When the (11-20) face of cesium hexafluoroplatinate(IV) (Cs2PtF6) [P-3m1, trigonal] (thickness t = 9.3 Å) is calculated with HSEsol, the calculated bandgap energy is 4.37 eV.

We ran PBEsol on Ca2OPo [P4/nmm, tetragonal] and found that its calculated bandgap energy is 1.59 eV.

When a 2D form of ordered NiSe1.5S0.5 [C2/m, monoclinic] (1 monolayer) is calculated with PBEsol+DMFT, the calculated bandgap energy is 0.00 eV.

When ordered Mg0.2Cd0.4Hg0.4S [Imm2, orthorhombic] is calculated with PBEsol+D3, the calculated bandgap energy is 0.73 eV.

We ran HSE06+D3 on ordered MoSe0.5S1.5 [Pm, monoclinic] and found that its calculated bandgap energy is 1.50 eV. When MoSe0.5S1.5 (alloy, P63/mmc) is measured, the optical gap is 1.79 eV (1 layer, photoluminescence).

We ran PBEsol on a (11-20) thin film of IrCu3Al6 (roughly 8 Å in thickness, outermost Al sites occupied by Ti) and found that its calculated bandgap energy is 0.00 eV.

When the ScCo6Ge6(10-11) surface [P6/mmm, hexagonal] (thickness t = 11.3 Å) is calculated with HISS, the calculated bandgap energy is 0.00 eV.

We ran HSE06+D3(BJ) on InGa2S2Se [Cm] and found that its calculated bandgap energy is 2.10 eV.

When the Zr2Sn(100) surface [P4/nmm, tetragonal] (thickness t = 8.1 Å) is calculated with r2SCAN, the calculated bandgap energy is 0.00 eV.

We ran r²SCAN+SOC on the Ti2RuAu(110) surface [P4/mmm, tetragonal] (thickness t = 6.4 Å) and found that its calculated bandgap energy is 0.00 eV.

We ran PBEsol on SrAg5In [I-4m2, tetragonal] and found that its calculated bandgap energy is 0.00 eV.

When the (10-10) surface of Y2Pt4InAl [P-3m1] (3.8 Å film) is calculated with r2SCAN, the calculated bandgap energy is 0.00 eV.

We ran r2SCAN on the (11-20) surface of Cd4ZnSe2Te3 [R3m] (6.6 Å film) and found that its calculated bandgap energy is 1.89 eV.

When Ba2UCuO6 [I4/m, tetragonal] is calculated with HISS, the calculated bandgap energy is 4.03 eV.

We ran HSE06 on Zr3NiO [Cmcm, orthorhombic] and found that its calculated bandgap energy is 0.00 eV.

We ran r2SCAN on the La5NiTe2(010) surface [Pbam, orthorhombic] (thickness t = 6.3 Å) and found that its calculated bandgap energy is 0.00 eV.